1. Co7Ni in P-6m2: r2SCAN maximum local moment m_max 1.93 μ_B, Js 1.80 T, absolute spin polarisation at the Fermi level 66 %, energy advantage of parallel spin alignment over the best alternative arrangement 141 meV per magnetic atom
2. Mg4VO5 in R-3m: r2SCAN+U maximum local moment m_max 2.16 μ_B, Js 0.00 T, energy advantage of parallel spin alignment over the best alternative arrangement -420 meV per magnetic atom
3. FeNi2 in I41/amd: r2SCAN maximum local moment m_max 3.07 μ_B, Js 1.58 T, absolute spin polarisation at the Fermi level 71 %, energy advantage of parallel spin alignment over the best alternative arrangement 75 meV per magnetic atom [expt.: FeNi2 (alloy, Fm-3m): saturation moment per atom 1.444 μB (2 K, SQUID)]
4. CoMn3N4 in C2/m: r2SCAN maximum local moment m_max 3.19 μ_B, Js 0.00 T, absolute spin polarisation at the Fermi level 0.00 %, energy advantage of parallel spin alignment over the best alternative arrangement -86 meV per magnetic atom
5. V4P3N in P63/mmc: r2SCAN (remark: the magnetic order is undecided) maximum local moment m_max 0.25 μ_B, Js 0.00 T, absolute spin polarisation at the Fermi level 0.00 %, energy advantage of parallel spin alignment over the best alternative arrangement 0.0 meV per magnetic atom
6. CoNi4 in I4/m: r2SCAN maximum local moment m_max 2.01 μ_B, Js 1.05 T, absolute spin polarisation at the Fermi level 77 %, energy advantage of parallel spin alignment over the best alternative arrangement 82 meV per magnetic atom [expt.: Ni0.8Co0.2 (alloy, fcc, Fm-3m): saturation magnetisation 0.91 T]
7. Pb2MoO4 in P21/c: r2SCAN+U maximum local moment m_max 1.09 μ_B, Js 0.00 T, energy advantage of parallel spin alignment over the best alternative arrangement -2 meV per magnetic atom
8. TaMnCo6 in Fm-3m: r2SCAN maximum local moment m_max 3.59 μ_B, Js 1.41 T, absolute spin polarisation at the Fermi level 64 %, energy advantage of parallel spin alignment over the best alternative arrangement 50 meV per magnetic atom
9. Li2Fe4B5 in Fmmm: PBEsol maximum local moment m_max 1.67 μ_B, Js 0.00 T, absolute spin polarisation at the Fermi level 0.00 %, energy advantage of parallel spin alignment over the best alternative arrangement -9 meV per magnetic atom
10. FeNi2BeB2 in Fmm2: r2SCAN maximum local moment m_max 1.94 μ_B, Js 0.00 T, absolute spin polarisation at the Fermi level 0.00 %, energy advantage of parallel spin alignment over the best alternative arrangement -45 meV per magnetic atom
11. Mo2CrHg3B6P12 in P-62m: HSE06 maximum local moment m_max 1.40 μ_B, Js 0.03 T
12. Cr4Ti5GeO18 in P-1: r2SCAN+U maximum local moment m_max 2.36 μ_B, energy advantage of parallel spin alignment over the best alternative arrangement -13 meV per magnetic atom